Simulation summary

| formula | space group | system | expt. | functional | remark | work function [eV] |
|---|---|---|---|---|---|---|
| TiAsTe | Immm | (100) surface, 3.5 Å film | - | DFT-LDA | - | 4.63 |
| Au2In3Sn | #160 | (11-20) facet, t_film = 4.6 Å | - | DFT (PBE) | - | 4.00 |
| body-centered cubic thallium metal | - | (111) facet, t_film = 16.1 Å | Tl (β, Im-3m): work function 3.78 eV (polycrystal, 533 K, photoemission) | DFT (PBE) | - | 3.56 |
| body-centered cubic molybdenum | - | (110) facet, t_film = 11.2 Å | work function 4.95 eV ((110) face) | optB86b-vdW | - | 4.71 |
| CrMoCN | #187 | (11-20) facet, t_film = 5.5 Å | - | DFT (PBEsol) | doubtful | 4.23 |
| WMoSi4 | #12 | (100) facet, t_film = 11.7 Å | - | DFT (PBE) | - | 4.52 |
| ZrTiGe2Si2 | #5 | (100) facet, t_film = 8.7 Å | - | r2SCAN meta-GGA | - | 4.04 |
| PtPdGeSi | #31 | (100) facet, t_film = 5.4 Å | - | DFT (PBEsol) | - | 4.62 |